Calculated properties

r2SCAN+rVV10 predicts that AsPO$_4$ (Pnma, No. 62) (calculated at 300 K) has a κ$_{ph}$ ∥ a of 2.6 W m-1 K-1, a lattice thermal conductivity along [010] of 7.1 W m-1 K-1 and a LTC along the c-axis of 2.3 W m-1 K-1. r2SCAN+rVV10 predicts that K$_2$SiP$_2$ (Ibam, No. 72) (calculated at 300 K) has a κ$_{ph}$ ∥ a of 1.8 W m-1 K-1, a lattice thermal conductivity along [010] of 1.5 W m-1 K-1 and a LTC along the c-axis of 4.8 W m-1 K-1. r2SCAN gives Sr7Zr(BO3)6 (R-3) (at 300 K) a phonon thermal conductivity of 1.1 W m-1 K-1, a lattice thermal conductivity κ$_{pure}$ of isotopically pure material of 1.1 W m-1 K-1, a lattice thermal conductivity at a grain size of 100 nm of 1.0 W m-1 K-1, a thermal diffusivity due to phonons of 0.51 mm²/s, a volumetric specific heat at constant volume of 2.14 MJ/(m³ K) and a heat-capacity-weighted anharmonic linewidth (% of frequency) of 5.2. r2SCAN gives InAl2P3 (Cc) (at 600 K) a κ$_{ph}$ ∥ a of 11 W m-1 K-1, a lattice thermal conductivity along [010] of 9.5 W m-1 K-1 and a LTC along the c-axis of 11 W m-1 K-1. r2SCAN+rVV10 predicts that MgAl$_2$S$_4$ (R$\bar{3}$m, No. 166) (calculated at 300 K) has a κ$_{ph}$ ∥ a of 25 W m-1 K-1, a lattice thermal conductivity along [010] of 25 W m-1 K-1 and a LTC along the c-axis of 3.9 W m-1 K-1. r2SCAN+U predicts that Ni$_2$ZrSnO$_6$ (R3, No. 146) (calculated at 300 K) has a phonon thermal conductivity of 13 W m-1 K-1, a lattice thermal conductivity κ$_{pure}$ of isotopically pure material of 13 W m-1 K-1, a lattice thermal conductivity at a grain size of 100 nm of 6.9 W m-1 K-1, a thermal diffusivity due to phonons of 4.6 mm²/s, a volumetric specific heat at constant volume of 2.87 MJ/(m³ K) and a heat-capacity-weighted anharmonic linewidth (% of frequency) of 1.6. r2SCAN predicts that YPdAs (Pnma, No. 62) (calculated at 300 K) (remark: metallic, and in good metals electrons carry most of the heat; the lattice part leaves out scattering by electrons, so may be too high) has a κ$_{ph}$ ∥ a of 1.7 W m-1 K-1, a lattice thermal conductivity along [010] of 2.5 W m-1 K-1 and a LTC along the c-axis of 1.9 W m-1 K-1. r2SCAN predicts that BaIn$_2$F$_8$ (C2/m, No. 12) (calculated at 300 K) has a phonon thermal conductivity of 3.0 W m-1 K-1, a lattice thermal conductivity κ$_{pure}$ of isotopically pure material of 3.0 W m-1 K-1, a lattice thermal conductivity at a grain size of 100 nm of 2.5 W m-1 K-1, a thermal diffusivity due to phonons of 1.1 mm²/s, a volumetric specific heat at constant volume of 2.79 MJ/(m³ K) and a heat-capacity-weighted anharmonic linewidth (% of frequency) of 4.5. r2SCAN+U predicts that Sr$_6$InCr(BO$_3$)$_6$ (R$\bar{3}$, No. 148) (calculated at 600 K) has a phonon thermal conductivity of 1.6 W m-1 K-1, a lattice thermal conductivity κ$_{pure}$ of isotopically pure material of 1.6 W m-1 K-1, a lattice thermal conductivity at a grain size of 100 nm of 1.4 W m-1 K-1, a thermal diffusivity due to phonons of 0.53 mm²/s, a volumetric specific heat at constant volume of 2.98 MJ/(m³ K) and a heat-capacity-weighted anharmonic linewidth (% of frequency) of 4.6. r2SCAN predicts that Sr$_3$YIrO$_6$ (R$\bar{3}$c, No. 167) (calculated at 300 K) has a κ$_{ph}$ ∥ a of 4.3 W m-1 K-1, a lattice thermal conductivity along [010] of 4.3 W m-1 K-1 and a LTC along the c-axis of 7.7 W m-1 K-1. r2SCAN predicts that Bi$_2$In$_4$S$_9$ (P$\bar{3}$c1, No. 165) (calculated at 300 K) has a κ$_{ph}$ ∥ a of 1.5 W m-1 K-1, a lattice thermal conductivity along [010] of 1.5 W m-1 K-1 and a LTC along the c-axis of 2.0 W m-1 K-1. r2SCAN+U gives YMn3(BO3)4 (#146) (for T = 300 K) a κ$_{ph}$ ∥ a of 3.7 W m-1 K-1, a lattice thermal conductivity along [010] of 3.7 W m-1 K-1 and a LTC along the c-axis of 4.0 W m-1 K-1. r2SCAN gives La$_6$MnGe$_2$S$_{14}$ (P3, No. 143) (calculated at 600 K) a κ$_{ph}$ ∥ a of 0.98 W m-1 K-1, a lattice thermal conductivity along [010] of 0.98 W m-1 K-1 and a LTC along the c-axis of 1.2 W m-1 K-1. r2SCAN gives Sc$_2$VO$_4$(AsO$_4$) (I$\bar{4}$m2, No. 119) (calculated at 600 K) a phonon thermal conductivity of 2.6 W m-1 K-1, a lattice thermal conductivity κ$_{pure}$ of isotopically pure material of 2.6 W m-1 K-1, a lattice thermal conductivity at a grain size of 100 nm of 2.4 W m-1 K-1, a thermal diffusivity due to phonons of 0.81 mm²/s, a volumetric specific heat at constant volume of 3.22 MJ/(m³ K) and a heat-capacity-weighted anharmonic linewidth (% of frequency) of 6.1. r2SCAN gives MgAs$_2$O$_6$ (P6$_3$/mcm, No. 193) (calculated at 600 K) a κ$_{ph}$ ∥ a of 8.8 W m-1 K-1, a lattice thermal conductivity along [010] of 8.8 W m-1 K-1 and a LTC along the c-axis of 4.6 W m-1 K-1. r2SCAN predicts that Zr$_2$N$_2$S (P$\bar{3}$m1, No. 164) (calculated at 300 K) has a κ$_{ph}$ ∥ a of 19 W m-1 K-1, a lattice thermal conductivity along [010] of 19 W m-1 K-1 and a LTC along the c-axis of 9.1 W m-1 K-1. r2SCAN predicts that K2CdAu4S4 (Ibam) (at 300 K) has a phonon thermal conductivity of 0.45 W m-1 K-1, a lattice thermal conductivity κ$_{pure}$ of isotopically pure material of 0.45 W m-1 K-1, a lattice thermal conductivity at a grain size of 100 nm of 0.39 W m-1 K-1, a thermal diffusivity due to phonons of 0.29 mm²/s, a volumetric specific heat at constant volume of 1.55 MJ/(m³ K) and a heat-capacity-weighted anharmonic linewidth (% of frequency) of 4.7. r2SCAN+U predicts that GaSnMoO$_6$ (P4$_2$nm, No. 102) (calculated at 300 K) has a phonon thermal conductivity of 14 W m-1 K-1, a lattice thermal conductivity κ$_{pure}$ of isotopically pure material of 15 W m-1 K-1, a lattice thermal conductivity at a grain size of 100 nm of 8.8 W m-1 K-1, a thermal diffusivity due to phonons of 5.2 mm²/s, a volumetric specific heat at constant volume of 2.77 MJ/(m³ K) and a heat-capacity-weighted anharmonic linewidth (% of frequency) of 1.6. r2SCAN gives VSbO4 (P21/c) (at 300 K) a κ$_{ph}$ ∥ a of 27 W m-1 K-1, a lattice thermal conductivity along [010] of 26 W m-1 K-1 and a LTC along the c-axis of 32 W m-1 K-1. r2SCAN gives ordered BeTe$_{0.5}$Se$_{0.5}$ (I$\bar{4}$2d, No. 122) (calculated at 600 K) a κ$_{ph}$ ∥ a of 20 W m-1 K-1, a lattice thermal conductivity along [010] of 20 W m-1 K-1 and a LTC along the c-axis of 20 W m-1 K-1. r2SCAN predicts that CaScIrO6 (P-31c) (at 600 K) has a κ$_{ph}$ ∥ a of 2.7 W m-1 K-1, a lattice thermal conductivity along [010] of 2.7 W m-1 K-1 and a LTC along the c-axis of 1.6 W m-1 K-1. r2SCAN+U gives SrCaMnGaO$_5$ (C2, No. 5) (calculated at 300 K) a κ$_{ph}$ ∥ a of 3.2 W m-1 K-1, a lattice thermal conductivity along [010] of 4.0 W m-1 K-1 and a LTC along the c-axis of 3.7 W m-1 K-1. r2SCAN gives ZrTeO5 (C2/c) (at 600 K) a κ$_{ph}$ ∥ a of 9.8 W m-1 K-1, a lattice thermal conductivity along [010] of 5.4 W m-1 K-1 and a LTC along the c-axis of 5.3 W m-1 K-1. r2SCAN gives AgZnAlF$_6$ (P$\bar{3}$1c, No. 163) (calculated at 300 K) a phonon thermal conductivity of 1.7 W m-1 K-1, a lattice thermal conductivity κ$_{pure}$ of isotopically pure material of 1.7 W m-1 K-1, a lattice thermal conductivity at a grain size of 100 nm of 1.5 W m-1 K-1, a thermal diffusivity due to phonons of 0.64 mm²/s, a volumetric specific heat at constant volume of 2.61 MJ/(m³ K) and a heat-capacity-weighted anharmonic linewidth (% of frequency) of 4.2. r2SCAN predicts that Ag$_3$SnP$_7$ (P2$_1$/m, No. 11) (calculated at 300 K) has a κ$_{ph}$ ∥ a of 3.0 W m-1 K-1, a lattice thermal conductivity along [010] of 2.7 W m-1 K-1 and a LTC along the c-axis of 2.8 W m-1 K-1. Measurements on it find a thermal conductivity of 1.5 W/(m K) (polycrystal, 295 K, less the electrons' part, lattice part of the measured thermal conductivity). r2SCAN+U gives Sr$_2$FeTaO$_6$ (P2$_1$/c, No. 14) (calculated at 300 K) a κ$_{ph}$ ∥ a of 3.4 W m-1 K-1, a lattice thermal conductivity along [010] of 3.6 W m-1 K-1 and a LTC along the c-axis of 3.1 W m-1 K-1. r2SCAN predicts that Dy3GaS6 (Cmc21) (at 300 K) has a phonon thermal conductivity of 3.3 W m-1 K-1, a lattice thermal conductivity κ$_{pure}$ of isotopically pure material of 3.3 W m-1 K-1, a lattice thermal conductivity at a grain size of 100 nm of 1.9 W m-1 K-1, a thermal diffusivity due to phonons of 2.0 mm²/s, a volumetric specific heat at constant volume of 1.67 MJ/(m³ K) and a heat-capacity-weighted anharmonic linewidth (% of frequency) of 1.6. r2SCAN+rVV10 predicts that MoTeS (R3m) (at 300 K) has a phonon thermal conductivity of 29 W m-1 K-1, a lattice thermal conductivity κ$_{pure}$ of isotopically pure material of 33 W m-1 K-1, a lattice thermal conductivity at a grain size of 100 nm of 13 W m-1 K-1, a thermal diffusivity due to phonons of 17 mm²/s, a volumetric specific heat at constant volume of 1.74 MJ/(m³ K) and a heat-capacity-weighted anharmonic linewidth (% of frequency) of 0.30. r2SCAN+rVV10 predicts that Mo2TeSeS2 (P3m1) (at 600 K) (remark: metallic, and in good metals electrons carry most of the heat; the lattice part leaves out scattering by electrons, so may be too high) has a phonon thermal conductivity of 17 W m-1 K-1, a lattice thermal conductivity κ$_{pure}$ of isotopically pure material of 18 W m-1 K-1, a lattice thermal conductivity at a grain size of 100 nm of 11 W m-1 K-1, a thermal diffusivity due to phonons of 8.7 mm²/s, a volumetric specific heat at constant volume of 1.97 MJ/(m³ K) and a heat-capacity-weighted anharmonic linewidth (% of frequency) of 0.69. r2SCAN predicts that Y2VO4(PO4) (I-4m2) (at 600 K) has a κ$_{ph}$ ∥ a of 4.0 W m-1 K-1, a lattice thermal conductivity along [010] of 4.0 W m-1 K-1 and a LTC along the c-axis of 5.7 W m-1 K-1. r2SCAN+rVV10 gives GeSbS (Pnna, No. 52) (calculated at 600 K) a phonon thermal conductivity of 1.1 W m-1 K-1, a lattice thermal conductivity κ$_{pure}$ of isotopically pure material of 1.2 W m-1 K-1, a lattice thermal conductivity at a grain size of 100 nm of 0.81 W m-1 K-1, a thermal diffusivity due to phonons of 0.81 mm²/s, a volumetric specific heat at constant volume of 1.41 MJ/(m³ K) and a heat-capacity-weighted anharmonic linewidth (% of frequency) of 3.1. r2SCAN+U gives Mg$_2$NiTa$_2$O$_8$ (C2/c, No. 15) (calculated at 300 K) a κ$_{ph}$ ∥ a of 4.9 W m-1 K-1, a lattice thermal conductivity along [010] of 5.1 W m-1 K-1 and a LTC along the c-axis of 6.5 W m-1 K-1.